sudburyite (PdSb): calculated and measured properties

Volume: calculated: AM05 20.47 Å³/atom; optB88-vdW 21.24 Å³/atom; vdW-DF3-opt2 20.81 Å³/atom; MACE-MPA-0 (machine-learned potential) 21.15 Å³/atom; WC 20.28 Å³/atom; r²SCAN 20.63 Å³/atom; GGA-PBEsol 20.16 Å³/atom; PET-OMat-S (machine-learned potential) 21.07 Å³/atom; LDA 19.76 Å³/atom; revTPSS 20.1 Å³/atom; SevenNet-0 (machine-learned potential) 21.09 Å³/atom; GGA-PBE 21.14 Å³/atom; LAK 22.26 Å³/atom; r²SCAN+rVV10 20.35 Å³/atom | experiment: 20.10 Å³/atom (diffraction)
Lattice constant c: calculated: GGA-PBEsol 5.573 Å; LDA 5.533 Å; GGA-PBE 5.691 Å; r²SCAN 5.646 Å | experiment: 5.582 Å (NiAs type); 5.591 Å
Superconducting temperature: calculated: isotropic Eliashberg theory in r²SCAN 1 K; r²SCAN, by Allen and Dynes formula 1.1 K; PBEsol + SOC 0.88 K; r²SCAN, by McMillan's formula 1.1 K; PBEsol + SOC, by Allen and Dynes formula 1 K; isotropic Eliashberg theory in PBEsol 0.7 K; anisotropic Eliashberg theory in r²SCAN 1.2 K; anisotropic Eliashberg theory in PBEsol 0.9 K; PBEsol + SOC, by McMillan's formula 1 K; r²SCAN 0.96 K | experiment: 1.5 K (B8_1)
Density: calculated: r²SCAN 9.19 g/cm³; GGA-PBEsol 9.4 g/cm³; r²SCAN+rVV10 9.31 g/cm³; GGA-PBE 8.969 g/cm³; LDA 9.581 g/cm³ | experiment: 9.41 g/cm³ (sudburyite, X-ray density); 9.37 g/cm³ (sudburyite)
Band gap: calculated: GGA-PBE 0.00 eV; r²SCAN 0.00 eV; LDA (VWN) 0.00 eV; revPBE 0.00 eV; optB88-vdW 0.00 eV; PBEsol+DMFT 0.00 eV; GGA-PBEsol 0.00 eV; vdW-DF-cx 0.00 eV; HSE06 0.00 eV; LAK 0.00 eV; rSCAN 0.00 eV; SCAN 0.00 eV; LDA 0.00 eV; PBE+rVV10L 0.00 eV | experiment: 0 eV (B8_1, a metal, no gap)
Melting point: calculated: GGA-PBEsol 1018 K | experiment: 800 °C, or 1073 K (thermal analysis); 805 °C, or 1078 K (thermal analysis)
Lattice constant a: calculated: GGA-PBEsol 4.086 Å; LDA 4.063 Å; GGA-PBE 4.137 Å; r²SCAN 4.109 Å | experiment: 4.076 Å (hP4, X-ray diffraction)